Formula & Space group & System & Method & Result & observed \\
\hline
Fe$_3$Pt$_2$Ni & P4/mmm & - & DFT (PBEsol) & magnetic moment 1.61 μB/atom & - \\
Nb2O5 & C2/m & - & MACE-MPA-0 (machine-learned potential) & volume 19.2 Å³/atom & Nb2O5 (C2/c): volume 11.91 Å³/atom (diffraction) \\
Ag2CuAl4 & R3m & Sn substituting for Al (next to 3 Ag, 6 Al and 3 Cu), 1 in 16 & r2SCAN meta-GGA & substitution energy 0.76 eV & - \\
Ga$_2$Al$_3$O$_8$ & C2/m & (110) face, film thickness 14.5 Å & r²SCAN+rVV10 & surface energy 2.11 J/m2 & - \\
Mg$_2$Sc$_2$Cu & I4/mmm & (110) face, film thickness 9.2 Å & HSE06 hybrid DFT & density of states within about 0.2 eV of the Fermi level 0.495 states/eV per atom & - \\
Ni2Co5Ru3 & Amm2 & - & DFT (PBEsol) & volume 11.2 Å³/atom & - \\
BiSb$_3$Se$_4$Te$_2$ & Cm & - & PET-MAD-S 1.6+D3(BJ) (machine-learned potential) & formation energy -0.25 eV/atom & - \\
PdAuSb$_2$ & P$\bar{3}$m1 & - & r2SCAN meta-GGA & lattice constant a 4.287 Å; lattice constant c 5.585 Å; density 10.22 g/cm³; mean distance to the nearest neighbour 2.775 Å; shortest distance between two atoms 2.770 Å & - \\